Relaxed structures from a DFT study of vanadium (V, which isn't a vacancy) on Si's site in Si2ON2 (Cmc21)

They can include metastable forms and reference structures, such as a clean host or a free molecule. Learned potentials proposed many of the starting structures, and made any amorphous part.

A periodic cell (N32O16Si31V, charge +1), relaxed in HSE06 with forces of up to 0.22 eV/Å left:
80
Lattice="8.8846 -5.5009 0 -8.8846 -5.5009 0 0 -5.5009 -9.712" pbc="T T T"
Si -1.57 -10.18 -9.71
O -0.077 -15.315 -9.461
O -4.453 -12.565 -9.483
O 4.459 -12.586 -9.494
O 0 -9.85 -9.463
N -2.556 -14.428 -8.953
N -6.921 -11.692 -8.951
N -1.946 -11.686 -8.953
N 1.942 -11.687 -8.957
N 6.925 -11.683 -8.956
N -2.494 -8.937 -8.954
N 2.501 -8.942 -8.961
N 2.553 -14.404 -8.93
Si -1.568 -11.836 -7.281
Si 1.568 -11.835 -7.281
Si -2.844 -9.084 -7.277
Si 2.864 -9.087 -7.281
Si 5.996 -9.074 -7.27
Si -1.584 -6.322 -7.285
Si 1.567 -6.331 -7.251
Si -5.975 -9.077 -7.235
O -0.002 -6.639 -7.075
O 0.003 -12.179 -7.047
O -4.417 -9.42 -7.023
O 4.429 -9.404 -7.016
N -2.503 -13.068 -6.525
N 2.51 -13.067 -6.526
N -6.931 -10.318 -6.53
N -1.919 -10.322 -6.526
N 1.931 -10.322 -6.532
N 6.933 -10.317 -6.531
N -2.488 -7.571 -6.527
N 2.495 -7.571 -6.531
Si -1.565 -10.171 -4.851
Si 1.567 -10.172 -4.861
Si -6.002 -7.423 -4.856
Si -2.864 -7.42 -4.856
Si 2.879 -7.416 -4.862
Si 6.018 -7.419 -4.852
Si -1.574 -4.671 -4.859
Si 1.567 -4.67 -4.852
O 0.005 -9.848 -4.586
O -4.437 -7.1 -4.606
O 4.445 -7.098 -4.604
O 0 -4.349 -4.623
N -1.942 -11.68 -4.098
N 1.942 -11.689 -4.112
N -6.39 -8.931 -4.105
N -2.496 -8.93 -4.102
N 2.506 -8.931 -4.113
N 6.394 -8.93 -4.1
N -1.944 -6.178 -4.102
N 1.943 -6.183 -4.106
Si 2.918 -9.055 -2.463
Si -7.327 -6.377 -2.462
Si -2.883 -9.072 -2.437
Si -1.574 -6.335 -2.431
Si 1.558 -6.338 -2.437
Si 7.298 -6.323 -2.428
Si -2.845 -3.584 -2.43
Si 2.865 -3.6 -2.438
O -0.005 -12.112 -2.164
O -4.452 -9.397 -2.185
O 4.461 -9.405 -2.178
O -0.004 -6.674 -2.187
N -1.98 -10.323 -1.671
N 1.986 -10.34 -1.71
N -6.407 -7.589 -1.678
N -2.505 -7.571 -1.672
N 2.485 -7.588 -1.671
N 6.406 -7.581 -1.671
N -1.936 -4.828 -1.67
N 1.942 -4.836 -1.675
Si -2.878 -7.411 -0.002
Si 2.895 -7.377 -0.014
Si 1.562 -4.678 -0.004
Si 7.214 -4.672 0
V -7.306 -4.649 -0.015
Si 2.892 -1.961 -0.022
Si -2.856 -1.935 -0.004

A periodic cell (N32O16Si31V, net moment 1 μB), relaxed in HSE06:
80
Lattice="8.8846 -5.5009 0 -8.8846 -5.5009 0 0 -5.5009 -9.712" pbc="T T T"
Si -1.571 -10.185 -9.709
Si 1.577 -10.188 -9.71
V -7.366 -10.103 -9.696
O -0.157 -15.149 -9.488
O -4.462 -12.546 -9.507
O 4.491 -12.509 -9.521
O 0.003 -9.866 -9.464
N -2.633 -14.442 -8.957
N -1.952 -11.694 -8.956
N 1.961 -11.692 -8.955
N 6.964 -11.681 -8.958
N 2.517 -8.953 -8.96
N -2.496 -8.935 -8.953
N 2.654 -14.384 -8.914
N -6.941 -11.732 -8.942
Si -1.561 -11.843 -7.287
Si 1.578 -11.846 -7.284
Si -2.84 -9.082 -7.272
Si 2.854 -9.089 -7.277
Si 5.973 -9.077 -7.27
Si -1.568 -6.316 -7.282
Si 1.574 -6.334 -7.273
Si -5.956 -9.072 -7.246
O 0.007 -12.19 -7.057
O -4.398 -9.416 -6.962
O 4.415 -9.407 -6.975
O 0.001 -6.624 -7.017
N -2.501 -13.071 -6.53
N 2.515 -13.069 -6.516
N -6.915 -10.321 -6.534
N -1.905 -10.324 -6.533
N 1.924 -10.329 -6.533
N 6.92 -10.315 -6.533
N -2.48 -7.567 -6.528
N 2.485 -7.579 -6.524
Si -1.558 -10.178 -4.855
Si 1.575 -10.182 -4.856
Si -6.007 -7.432 -4.85
Si -2.864 -7.425 -4.858
Si 2.877 -7.428 -4.86
Si 6.017 -7.424 -4.856
Si -1.574 -4.674 -4.862
Si 1.574 -4.681 -4.862
O 0.009 -9.854 -4.59
O -4.435 -7.112 -4.603
O 4.446 -7.1 -4.615
O 0.001 -4.361 -4.635
N -1.946 -11.684 -4.104
N 1.94 -11.702 -4.119
N -6.396 -8.94 -4.103
N -2.486 -8.934 -4.107
N 2.511 -8.937 -4.116
N 6.399 -8.932 -4.101
N -1.949 -6.18 -4.1
N 1.952 -6.189 -4.101
Si -7.321 -6.354 -2.45
Si -2.885 -9.081 -2.442
Si 2.886 -9.081 -2.446
Si -1.57 -6.341 -2.429
Si 1.573 -6.345 -2.429
Si 7.304 -6.332 -2.431
Si -2.857 -3.589 -2.43
Si 2.856 -3.593 -2.433
O -0.009 -12.142 -2.189
O -4.455 -9.395 -2.202
O 4.454 -9.403 -2.191
O 0.001 -6.667 -2.195
N 1.952 -10.339 -1.752
N -2.002 -10.34 -1.676
N -6.414 -7.594 -1.677
N -2.496 -7.582 -1.673
N 2.497 -7.586 -1.665
N 6.417 -7.592 -1.672
N -1.944 -4.834 -1.669
N 1.947 -4.839 -1.67
Si -2.9 -7.416 -0.007
Si 2.931 -7.394 -0.004
Si 7.206 -4.649 -0.002
Si -2.841 -1.921 -0.006
Si 2.869 -1.941 -0.012

A periodic cell (N32O16Si31V, charge -1, net moment 2 μB), relaxed in HSE06 with forces of up to 0.21 eV/Å left:
80
Lattice="8.8846 -5.5009 0 -8.8846 -5.5009 0 0 -5.5009 -9.712" pbc="T T T"
V 1.445 -15.56 -9.706
Si -1.572 -10.183 -9.701
Si 1.589 -10.205 -9.707
Si 7.195 -10.112 -9.679
O 4.502 -12.459 -9.557
O -4.505 -12.51 -9.528
O 0.007 -9.883 -9.46
O -0.243 -15.04 -9.357
N -1.975 -11.693 -8.954
N 1.958 -11.711 -8.963
N 2.546 -8.985 -8.97
N 6.149 -8.942 -8.96
N 6.968 -11.669 -8.949
N -6.152 -8.884 -8.924
N -2.494 -8.924 -8.947
N 1.849 -6.299 -8.948
Si 1.587 -11.868 -7.292
Si -1.559 -11.844 -7.291
Si -5.932 -9.088 -7.28
Si -2.834 -9.078 -7.263
Si 2.841 -9.096 -7.28
Si 5.945 -9.068 -7.266
Si -1.559 -6.299 -7.277
Si 1.573 -6.345 -7.301
O 0.007 -12.199 -7.069
O -0.004 -6.599 -6.954
O -4.377 -9.422 -6.915
O 4.399 -9.404 -6.928
N -2.506 -13.063 -6.527
N 2.523 -13.09 -6.524
N -6.891 -10.335 -6.548
N -1.883 -10.319 -6.533
N 1.916 -10.344 -6.54
N 6.903 -10.302 -6.529
N -2.473 -7.559 -6.527
N 2.473 -7.593 -6.524
Si -1.54 -10.17 -4.853
Si 1.596 -10.198 -4.853
Si -6.01 -7.452 -4.863
Si -2.862 -7.422 -4.857
Si 2.88 -7.441 -4.872
Si 6.024 -7.411 -4.851
Si -1.568 -4.667 -4.866
Si 1.59 -4.699 -4.883
O 0.012 -4.375 -4.652
O 0.026 -9.851 -4.591
O -4.436 -7.129 -4.603
O 4.451 -7.092 -4.621
N -1.942 -11.669 -4.095
N 1.926 -11.735 -4.146
N -6.387 -8.962 -4.111
N 2.546 -8.951 -4.134
N -2.467 -8.926 -4.099
N 6.425 -8.915 -4.096
N -1.956 -6.17 -4.095
N 1.952 -6.204 -4.106
Si 2.893 -9.11 -2.45
Si -7.295 -6.341 -2.458
Si -2.88 -9.082 -2.435
Si 1.581 -6.363 -2.431
Si -1.574 -6.339 -2.423
Si 7.325 -6.317 -2.419
Si -2.837 -3.574 -2.425
Si 2.853 -3.603 -2.436
O 0.006 -12.141 -2.204
O -4.452 -9.408 -2.218
O 4.48 -9.373 -2.201
O -0.002 -6.673 -2.204
N 1.982 -10.353 -1.813
N -1.989 -10.329 -1.656
N -6.422 -7.614 -1.684
N -2.513 -7.574 -1.668
N 2.506 -7.599 -1.674
N 6.444 -7.583 -1.663
N 1.944 -4.853 -1.674
N -1.931 -4.828 -1.664
Si -2.951 -7.406 -0.002
Si 2.947 -7.416 -0.002
Si -2.837 -1.903 -0.001
Si 2.814 -1.931 -0.002

A periodic cell (N32O16Si31V, charge -2, net moment 3 μB), relaxed in HSE06 with forces of up to 0.17 eV/Å left:
80
Lattice="8.8846 -5.5009 0 -8.8846 -5.5009 0 0 -5.5009 -9.712" pbc="T T T"
Si -3.003 -12.875 -9.693
Si -1.563 -10.17 -9.679
Si 1.608 -10.237 -9.709
Si -2.846 -7.388 -9.696
O 4.492 -12.448 -9.607
Si 7.164 -10.067 -9.584
O -4.549 -12.453 -9.539
O 0.024 -9.901 -9.445
O -0.366 -15.004 -9.031
N 1.955 -11.748 -8.972
N 2.583 -9.029 -8.978
N -6.093 -8.923 -8.951
N 1.75 -6.405 -8.96
N -2 -11.673 -8.93
N 6.908 -11.649 -8.907
N -2.478 -8.906 -8.925
N 6.036 -8.914 -8.943
Si 1.588 -11.896 -7.301
Si -1.561 -11.83 -7.273
Si -5.935 -9.12 -7.324
Si 2.829 -9.102 -7.279
Si -1.58 -6.273 -7.251
Si 1.535 -6.346 -7.329
Si -2.838 -9.063 -7.242
Si 5.914 -9.042 -7.238
O 0.001 -12.193 -7.064
O -4.372 -9.424 -6.897
O 4.379 -9.376 -6.864
O -0.036 -6.567 -6.902
N 1.922 -10.37 -6.551
N 2.515 -13.122 -6.537
N -2.505 -13.042 -6.504
N -6.864 -10.368 -6.549
N -1.877 -10.302 -6.511
N 6.855 -10.287 -6.496
N 2.433 -7.605 -6.532
N -2.479 -7.548 -6.497
Si 1.615 -10.224 -4.857
Si -6.017 -7.494 -4.879
Si 2.879 -7.461 -4.891
Si 1.602 -4.733 -4.899
Si -1.566 -4.649 -4.853
Si -1.523 -10.149 -4.831
Si -2.866 -7.409 -4.832
Si 6.033 -7.381 -4.827
O 0.022 -4.396 -4.664
O 0.048 -9.847 -4.586
O -4.446 -7.149 -4.594
O 4.451 -7.087 -4.63
N 1.907 -11.781 -4.181
N 2.584 -8.978 -4.16
N -1.95 -11.632 -4.054
N -6.374 -9.003 -4.117
N -2.432 -8.898 -4.065
N 6.476 -8.872 -4.072
N 1.946 -6.235 -4.111
N -1.983 -6.14 -4.068
Si 2.935 -9.126 -2.466
Si -7.248 -6.35 -2.47
Si -2.861 -9.066 -2.401
Si 1.582 -6.39 -2.436
Si -1.581 -6.322 -2.401
Si 7.359 -6.269 -2.377
Si 2.866 -3.632 -2.441
Si -2.786 -3.53 -2.405
O 0.037 -12.09 -2.198
O -4.43 -9.427 -2.226
O 4.535 -9.295 -2.211
O -0.011 -6.679 -2.209
N 2.122 -10.409 -1.873
N -6.426 -7.659 -1.696
N 2.495 -7.623 -1.691
N 1.957 -4.883 -1.68
N -1.947 -10.282 -1.596
N 6.501 -7.552 -1.63
N -2.53 -7.546 -1.641
N -1.91 -4.805 -1.645
V 1.305 -10.083 -0.041
Si 2.945 -7.471 -0.013
Si 2.78 -1.944 -0.006

A periodic cell (N32O16Si31V, charge -3, net moment 4 μB), relaxed in HSE06:
80
Lattice="8.8846 -5.5009 0 -8.8846 -5.5009 0 0 -5.5009 -9.712" pbc="T T T"
Si -2.911 -12.96 -9.692
Si 2.927 -12.977 -9.687
Si -1.579 -10.177 -9.684
Si 1.599 -10.225 -9.682
Si -2.838 -7.351 -9.69
Si 2.83 -7.436 -9.683
V 1.074 -15.545 -9.641
O -0.339 -14.259 -9.639
O 4.484 -12.463 -9.555
O -4.47 -12.569 -9.514
O 0.009 -9.896 -9.449
N 6.169 -8.997 -8.955
N -1.993 -11.682 -8.938
N 1.957 -11.729 -8.94
N 6.957 -11.631 -8.926
N 2.562 -9.017 -8.946
N -6.15 -8.922 -8.924
N -2.487 -8.905 -8.94
N 1.886 -6.343 -8.911
Si 1.583 -11.89 -7.276
Si -1.569 -11.846 -7.284
Si -5.951 -9.114 -7.309
Si -2.844 -9.064 -7.261
Si 2.846 -9.109 -7.255
Si 5.953 -9.093 -7.283
Si -1.546 -6.291 -7.286
Si 1.575 -6.343 -7.307
O -0.004 -12.177 -7.032
O -4.38 -9.402 -6.896
O 4.407 -9.407 -6.896
O -0.002 -6.603 -6.905
N -2.505 -13.077 -6.523
N 2.491 -13.123 -6.502
N -6.853 -10.365 -6.503
N 1.936 -10.372 -6.514
N -1.901 -10.318 -6.528
N 6.91 -10.303 -6.505
N -2.463 -7.554 -6.514
N 2.448 -7.621 -6.49
Si -2.862 -7.424 -4.853
Si 1.607 -4.725 -4.862
Si -1.551 -10.179 -4.848
Si 1.602 -10.227 -4.825
Si -6.022 -7.478 -4.85
Si 2.867 -7.474 -4.847
Si 6.021 -7.424 -4.849
Si -1.562 -4.673 -4.849
O 0.021 -9.881 -4.6
O -4.441 -7.146 -4.613
O 4.445 -7.127 -4.617
O 0.022 -4.398 -4.634
N 1.94 -11.756 -4.122
N -1.97 -11.67 -4.093
N -6.388 -8.981 -4.08
N 2.532 -8.975 -4.099
N -2.463 -8.923 -4.098
N 6.44 -8.914 -4.075
N -1.974 -6.167 -4.077
N 1.963 -6.222 -4.077
Si -2.863 -9.093 -2.422
Si 2.861 -9.146 -2.392
Si 1.59 -6.379 -2.404
Si -7.3 -6.342 -2.412
Si -1.582 -6.338 -2.405
Si 7.336 -6.31 -2.409
Si -2.845 -3.558 -2.401
Si 2.86 -3.609 -2.406
O 0.001 -12.237 -2.297
O -4.441 -9.423 -2.222
O 4.477 -9.375 -2.203
O -0.005 -6.643 -2.221
N 1.964 -10.378 -1.781
N -1.949 -10.317 -1.678
N -6.415 -7.631 -1.658
N -2.527 -7.569 -1.671
N 2.516 -7.6 -1.665
N 1.955 -4.866 -1.65
N 6.434 -7.566 -1.648
N -1.936 -4.82 -1.649
Si -1.414 -10.005 -0.001

A periodic cell (N32O16Si31V, charge -3), relaxed in HSE06 with forces of up to 0.15 eV/Å left:
80
Lattice="8.8846 -5.5009 0 -8.8846 -5.5009 0 0 -5.5009 -9.712" pbc="T T T"
Si -1.224 -15.633 -9.672
Si -2.855 -13.02 -9.684
Si 2.902 -12.932 -9.671
Si -1.607 -10.212 -9.682
Si 1.573 -10.176 -9.68
Si -2.853 -7.41 -9.68
Si 2.835 -7.369 -9.668
O -4.43 -12.68 -9.458
O 4.467 -12.523 -9.534
O -0.024 -9.894 -9.47
N -6.954 -11.687 -8.951
N -2.488 -14.515 -8.935
N 2.626 -14.373 -8.872
N -1.968 -11.722 -8.931
N 1.971 -11.671 -8.926
N 6.933 -11.723 -8.914
N -2.533 -8.968 -8.931
N 2.485 -8.94 -8.939
Si -1.562 -11.875 -7.272
Si 1.6 -11.848 -7.26
Si -5.981 -9.091 -7.264
Si 2.852 -9.061 -7.27
Si 6.012 -9.131 -7.296
Si -1.544 -6.342 -7.289
Si 1.569 -6.28 -7.348
Si -2.858 -9.102 -7.246
O 0.017 -12.166 -7.033
O 4.427 -9.39 -7.011
O -4.409 -9.409 -6.904
O 0.014 -6.628 -6.937
N -2.468 -13.123 -6.507
N 2.507 -13.082 -6.483
N -1.932 -10.363 -6.51
N 6.893 -10.367 -6.484
N -6.888 -10.33 -6.477
N 1.951 -10.329 -6.507
N -2.444 -7.609 -6.491
N 2.473 -7.561 -6.518
Si 2.866 -7.432 -4.867
Si -1.565 -10.218 -4.831
Si 1.594 -10.201 -4.824
Si -2.855 -7.472 -4.833
Si 6.024 -7.461 -4.844
Si -6.016 -7.45 -4.825
Si -1.58 -4.714 -4.836
Si 1.587 -4.698 -4.837
O 0.008 -9.896 -4.609
O -4.43 -7.159 -4.595
O 4.452 -7.128 -4.628
O -0.001 -4.399 -4.607
N -1.959 -11.719 -4.082
N 1.954 -11.719 -4.102
N -2.476 -8.973 -4.072
N 6.396 -8.964 -4.07
N -6.404 -8.949 -4.058
N 2.506 -8.929 -4.112
N -1.968 -6.211 -4.068
N 1.979 -6.191 -4.064
Si -2.84 -9.15 -2.382
Si 2.821 -9.115 -2.414
Si -1.594 -6.365 -2.397
Si 7.326 -6.359 -2.393
Si -7.325 -6.331 -2.396
Si 1.586 -6.34 -2.396
Si -2.89 -3.601 -2.397
Si 2.876 -3.577 -2.386
O -0.003 -12.294 -2.289
O -4.437 -9.436 -2.194
O 4.421 -9.401 -2.197
O -0.004 -6.58 -2.232
N 1.868 -10.325 -1.797
N -2.523 -7.604 -1.669
N -1.937 -10.382 -1.645
N -6.378 -7.578 -1.65
N 2.493 -7.582 -1.646
N 6.409 -7.617 -1.643
N -1.994 -4.862 -1.638
N 1.955 -4.829 -1.639
O -0.206 -8.649 -0.404
V 1.052 -9.734 -0.051

A periodic cell (N32O16Si31V, charge -3, net moment 2 μB), relaxed in HSE06 with forces of up to 0.13 eV/Å left:
80
Lattice="8.8846 -5.5009 0 -8.8846 -5.5009 0 0 -5.5009 -9.712" pbc="T T T"
Si -1.286 -15.586 -9.658
V 1.075 -15.381 -9.704
Si -2.879 -12.994 -9.676
Si 2.914 -12.943 -9.7
Si -1.604 -10.199 -9.676
Si 1.575 -10.193 -9.69
Si -2.861 -7.396 -9.681
Si 2.823 -7.388 -9.683
O 4.465 -12.483 -9.599
O -4.453 -12.638 -9.463
O -0.018 -9.894 -9.458
N -1.977 -11.709 -8.924
N 1.963 -11.692 -8.943
N 6.88 -11.701 -8.892
N -2.534 -8.956 -8.925
N 2.503 -8.961 -8.949
N 6.334 -8.995 -8.923
N -6.183 -8.887 -8.914
N 1.884 -6.236 -8.948
Si -1.563 -11.869 -7.268
Si 1.595 -11.857 -7.277
Si -5.965 -9.09 -7.294
Si 2.848 -9.072 -7.274
Si 5.995 -9.121 -7.276
Si -1.564 -6.334 -7.284
Si 1.552 -6.307 -7.333
Si -2.859 -9.097 -7.24
O 0.014 -12.173 -7.036
O 4.417 -9.384 -6.971
O -4.406 -9.418 -6.891
O -0.005 -6.633 -6.931
N -2.471 -13.112 -6.5
N 2.508 -13.087 -6.501
N -1.925 -10.355 -6.505
N 6.89 -10.354 -6.476
N -6.902 -10.326 -6.513
N 1.943 -10.338 -6.521
N -2.451 -7.606 -6.48
N 2.466 -7.571 -6.519
Si 2.872 -7.441 -4.866
Si 1.588 -4.702 -4.86
Si -1.558 -10.206 -4.826
Si 1.597 -10.202 -4.835
Si -6.016 -7.459 -4.842
Si -2.856 -7.464 -4.826
Si 6.031 -7.448 -4.834
Si -1.577 -4.706 -4.831
O 0.016 -9.884 -4.608
O -4.434 -7.16 -4.596
O 4.455 -7.123 -4.628
O 0.004 -4.403 -4.615
N -1.951 -11.705 -4.072
N 1.952 -11.725 -4.119
N -6.403 -8.958 -4.077
N -2.468 -8.962 -4.064
N 2.52 -8.942 -4.118
N 6.419 -8.947 -4.064
N -1.976 -6.199 -4.06
N 1.974 -6.196 -4.083
Si -2.847 -9.139 -2.377
Si 2.852 -9.115 -2.415
Si -1.595 -6.363 -2.39
Si -7.296 -6.321 -2.412
Si 1.581 -6.35 -2.413
Si 7.34 -6.339 -2.381
Si -2.856 -3.583 -2.392
Si 2.869 -3.588 -2.402
O 0.017 -12.236 -2.266
O -4.442 -9.434 -2.208
O 4.456 -9.365 -2.205
O -0.007 -6.608 -2.235
N 1.95 -10.341 -1.783
N -6.386 -7.593 -1.663
N -2.53 -7.596 -1.657
N 2.491 -7.584 -1.67
N 1.944 -4.837 -1.654
N -1.949 -10.369 -1.633
N 6.451 -7.61 -1.633
N -1.976 -4.856 -1.634
O -0.233 -8.727 -0.295

A periodic cell (N32O16Si31V, charge -2, net moment 1 μB), relaxed in HSE06 with forces of up to 0.18 eV/Å left:
80
Lattice="8.8846 -5.5009 0 -8.8846 -5.5009 0 0 -5.5009 -9.712" pbc="T T T"
Si -1.401 -15.553 -9.695
Si -2.896 -12.963 -9.682
Si 2.905 -12.943 -9.689
Si -1.587 -10.188 -9.683
Si 1.582 -10.196 -9.692
Si -2.84 -7.386 -9.685
Si 2.825 -7.409 -9.683
O -4.464 -12.616 -9.466
O 4.473 -12.539 -9.524
O -0.005 -9.892 -9.465
N 2.598 -14.384 -8.892
N -1.981 -11.694 -8.93
N 1.969 -11.69 -8.939
N 6.939 -11.657 -8.923
N 2.507 -8.967 -8.946
N 6.304 -8.972 -8.919
N -2.491 -8.928 -8.929
N 1.887 -6.254 -8.935
Si -1.568 -11.855 -7.272
Si 1.589 -11.861 -7.275
Si -5.979 -9.093 -7.274
Si -2.851 -9.085 -7.254
Si 2.848 -9.086 -7.269
Si 5.982 -9.101 -7.263
Si -1.558 -6.318 -7.28
Si 1.567 -6.333 -7.308
O 0.007 -12.175 -7.045
O -4.407 -9.414 -6.951
O 4.414 -9.402 -6.966
O -0.002 -6.629 -6.944
N -2.485 -13.092 -6.503
N 2.505 -13.09 -6.497
N -6.906 -10.339 -6.51
N -1.925 -10.341 -6.508
N 1.939 -10.345 -6.518
N 6.909 -10.331 -6.491
N -2.465 -7.582 -6.5
N 2.474 -7.586 -6.508
Si 2.874 -7.445 -4.854
Si 1.585 -4.705 -4.852
Si -1.556 -10.192 -4.833
Si 1.593 -10.203 -4.837
Si -6.011 -7.459 -4.841
Si -2.857 -7.446 -4.835
Si 6.025 -7.439 -4.834
Si -1.573 -4.692 -4.835
O 0.016 -9.878 -4.601
O -4.433 -7.147 -4.595
O 4.451 -7.116 -4.613
O 0.006 -4.389 -4.611
N -1.949 -11.694 -4.08
N 1.944 -11.73 -4.122
N -6.395 -8.962 -4.082
N 2.522 -8.95 -4.11
N -2.469 -8.947 -4.073
N 6.415 -8.939 -4.069
N -1.966 -6.19 -4.069
N 1.966 -6.202 -4.08
Si -2.855 -9.114 -2.394
Si 2.863 -9.111 -2.419
Si -1.586 -6.352 -2.397
Si 1.582 -6.355 -2.409
Si -7.295 -6.348 -2.43
Si 7.326 -6.338 -2.396
Si -2.859 -3.583 -2.398
Si 2.871 -3.598 -2.409
O 0.01 -12.202 -2.222
O -4.439 -9.426 -2.206
O 4.456 -9.383 -2.192
O -0.004 -6.626 -2.209
N 1.958 -10.358 -1.793
N -6.393 -7.605 -1.661
N -2.52 -7.585 -1.653
N 2.498 -7.589 -1.659
N 1.955 -4.845 -1.654
N -1.968 -10.364 -1.647
N 6.431 -7.597 -1.641
N -1.964 -4.843 -1.641
O -0.236 -8.899 -0.229
V 1.209 -9.987 -0.024

A periodic cell (N32O16Si31V, charge +1), relaxed in DD-RSH-CAM:
80
Lattice="8.8846 -5.5009 0 -8.8846 -5.5009 0 0 -5.5009 -9.712" pbc="T T T"
Si -2.871 -12.922 -9.711
Si -1.574 -10.191 -9.707
Si 7.209 -10.185 -9.709
O -0.074 -15.394 -9.505
O 4.457 -12.664 -9.529
O -4.452 -12.641 -9.517
O 0.001 -9.922 -9.5
N -2.515 -14.421 -8.938
N 2.514 -14.4 -8.917
N -6.886 -11.686 -8.936
N -1.982 -11.679 -8.938
N 1.982 -11.679 -8.943
N 6.885 -11.677 -8.938
N -2.456 -8.931 -8.94
N 2.463 -8.934 -8.945
Si -1.572 -11.825 -7.278
Si 1.573 -11.823 -7.278
Si -2.839 -9.073 -7.274
Si 2.86 -9.076 -7.277
Si 6.002 -9.064 -7.267
Si -1.589 -6.313 -7.279
Si -5.981 -9.066 -7.229
Si 1.568 -6.32 -7.243
O 0.004 -12.105 -7.083
O -4.418 -9.345 -7.062
O 4.429 -9.331 -7.055
O -0.003 -6.568 -7.108
N -2.465 -13.075 -6.512
N 2.471 -13.074 -6.51
N -6.895 -10.325 -6.513
N -1.959 -10.33 -6.512
N 1.97 -10.33 -6.517
N 6.895 -10.325 -6.516
N -2.451 -7.579 -6.511
N 2.456 -7.579 -6.515
Si 1.571 -10.182 -4.857
Si -6.007 -7.433 -4.85
Si -2.86 -7.431 -4.851
Si 2.874 -7.426 -4.856
Si 6.023 -7.431 -4.851
Si -1.581 -4.682 -4.855
Si -1.572 -10.182 -4.848
Si 1.569 -4.681 -4.847
O -0.003 -4.422 -4.66
O 0.004 -9.92 -4.627
O -4.437 -7.171 -4.645
O 4.445 -7.17 -4.644
N -1.98 -11.675 -4.085
N 1.982 -11.679 -4.093
N -6.43 -8.924 -4.09
N -2.459 -8.924 -4.088
N 2.467 -8.924 -4.096
N 6.431 -8.923 -4.086
N -1.983 -6.172 -4.086
N 1.982 -6.175 -4.09
Si 2.912 -9.037 -2.458
Si -7.324 -6.368 -2.456
Si -2.877 -9.062 -2.433
Si -1.58 -6.324 -2.427
Si 1.563 -6.323 -2.434
Si 7.293 -6.314 -2.426
Si -2.84 -3.573 -2.427
Si 2.863 -3.588 -2.436
O -0.006 -12.042 -2.205
O -4.451 -9.325 -2.222
O 4.461 -9.331 -2.216
O -0.004 -6.598 -2.224
N -2.02 -10.333 -1.658
N 2.026 -10.347 -1.689
N -6.442 -7.596 -1.664
N -2.466 -7.578 -1.657
N 2.452 -7.587 -1.659
N 6.443 -7.587 -1.656
N -1.974 -4.834 -1.656
N 1.981 -4.84 -1.66
Si 2.891 -7.388 -0.014
V -7.298 -4.664 -0.01
Si 1.568 -4.689 -0.002
Si 2.887 -1.975 -0.019
Si -2.851 -1.946 0

A periodic cell (N32O16Si31V, net moment 1 μB), relaxed in DD-RSH-CAM:
80
Lattice="8.8846 -5.5009 0 -8.8846 -5.5009 0 0 -5.5009 -9.712" pbc="T T T"
Si -1.575 -10.195 -9.707
Si 1.581 -10.195 -9.706
V -7.357 -10.117 -9.696
O 4.488 -12.587 -9.554
O -0.157 -15.237 -9.524
O -4.461 -12.62 -9.543
O 0.003 -9.933 -9.499
N -2.593 -14.434 -8.942
N 2.608 -14.373 -8.897
N -6.901 -11.725 -8.925
N -1.985 -11.687 -8.942
N 1.995 -11.682 -8.941
N 6.92 -11.677 -8.942
N -2.461 -8.931 -8.94
N 2.48 -8.945 -8.945
Si -1.567 -11.833 -7.283
Si 1.582 -11.835 -7.281
Si -2.834 -9.071 -7.269
Si 2.849 -9.078 -7.272
Si 5.98 -9.067 -7.266
Si -1.573 -6.307 -7.279
Si 1.581 -6.324 -7.268
Si -5.963 -9.06 -7.241
O 0.007 -12.118 -7.092
O 0.002 -6.553 -7.057
O -4.399 -9.343 -6.999
O 4.416 -9.335 -7.013
N -2.466 -13.078 -6.516
N 2.479 -13.074 -6.501
N -6.88 -10.328 -6.517
N -1.942 -10.331 -6.518
N 1.96 -10.335 -6.519
N 6.886 -10.323 -6.518
N -2.442 -7.575 -6.513
N 2.448 -7.586 -6.508
Si -1.564 -10.188 -4.851
Si 1.58 -10.191 -4.852
Si -2.859 -7.435 -4.854
Si 2.872 -7.438 -4.857
Si 6.023 -7.435 -4.853
Si -1.577 -4.685 -4.859
Si 1.579 -4.69 -4.856
Si -6.011 -7.441 -4.847
O 4.447 -7.17 -4.652
O 0.002 -4.432 -4.669
O 0.008 -9.924 -4.627
O -4.435 -7.181 -4.641
N -1.98 -11.678 -4.09
N 1.976 -11.694 -4.105
N -6.431 -8.932 -4.088
N -2.453 -8.928 -4.093
N 2.476 -8.93 -4.101
N 6.435 -8.926 -4.087
N -1.983 -6.174 -4.086
N 1.988 -6.182 -4.087
Si -2.882 -9.071 -2.439
Si 2.885 -9.071 -2.444
Si -7.314 -6.342 -2.449
Si -1.575 -6.331 -2.425
Si 1.578 -6.334 -2.425
Si 7.299 -6.322 -2.427
Si -2.849 -3.578 -2.427
Si 2.851 -3.582 -2.428
O -0.008 -12.065 -2.225
O -4.457 -9.322 -2.237
O 4.458 -9.329 -2.228
O 0.001 -6.596 -2.23
N -2.045 -10.349 -1.663
N 1.994 -10.347 -1.738
N -6.451 -7.599 -1.663
N -2.462 -7.589 -1.659
N 2.462 -7.593 -1.651
N 6.455 -7.599 -1.658
N -1.977 -4.841 -1.655
N 1.982 -4.846 -1.655
Si -2.894 -7.425 -0.004
Si 2.923 -7.403 0.001
Si 7.195 -4.663 0.001
Si 2.863 -1.951 -0.007
Si -2.837 -1.934 -0.003
